First-principles data

At the RPBE level, ZrVN2 [#164] ((0001) in-plane biaxial strain of -4.5%) shows an electronic density of states near the Fermi level (within about 0.2 eV) of 0.661 states/eV per atom, an average Fermi velocity of 3.283 10⁵ m/s, a ΔE vs. the undeformed cell of 51.97 meV per atom and an average in-plane normal stress (+ tensile, − compressive) of -14.47 GPa. According to PBE+D3(BJ), wurtzite AlN [P63mc] (+0.8% biaxial strain in the (10-10) plane) has a lowest optical phonon frequency at Γ (imaginary shown as negative) of 234.3 1/cm and an average high-frequency dielectric constant of 4.524. In the lab, unstrained AlN (P63mc) shows an electronic permittivity of 4.6. At the PBE level, LaSnAlTiO6 [#216] shows a formation enthalpy of -2.69 eV per atom. According to r2SCAN+D3(BJ), Mo2S3Te [#156] ((0001) in-plane biaxial strain of -1.5%) has a cell length a of 3.206 Å, a lattice constant c of 12.83 Å, a crystallographic density Dx of 6.044 g/cm3, an average nearest-neighbor distance of 2.450 Å, a smallest first-neighbour distance of molybdenum of 2.390 Å and a longest Mo–X distance (X = first-shell neighbor) of 2.693 Å. According to PBEsol, NiAg [#166] (external pressure of 1.5 GPa) (remark: without LO-TO splitting) has a highest-frequency Γ mode without LO–TO splitting of 256 1/cm. According to PBE, Li2SbNbO6 [#83] (remark: doubtful: it includes the strain energy of another functional's geometry) has a formation enthalpy of -1.95 eV per atom. According to GFN1-xTB (tight binding), SiGe [#187] (+0.8% axial strain in the [11-20] direction) has a cell volume per atom of 23.1 Å³ per atom. According to PBE, TlAg2PS4 [#121] has a formation enthalpy of -0.27 eV per atom. At the HSE06@PBE level, Al4Te2SeS [#156] (external pressure of 8 GPa) shows a calculated smallest direct gap of 2.124 eV. According to PET-OMat-S (machine-learned potential), Ta6NiZn [#200] has a lowest optical phonon frequency at Γ (imaginary shown as negative) of 76.11 1/cm. According to PBEsol, Ag3AsSe3 [#161] (biaxially strained by +1.5% in the (0001) plane, cell otherwise fixed) has a hole eff. mass (directional harmonic avg.) of 0.394 mₑ, a ΔE vs. the undeformed cell of 2.498 meV per atom and an average in-plane normal stress (+ tensile, − compressive) of 1.233 GPa. At the PBE level, B4 zinc oxide shows a calculated energy band gap of 0.82 eV. In experiments on it, the band gap is 3.4 eV.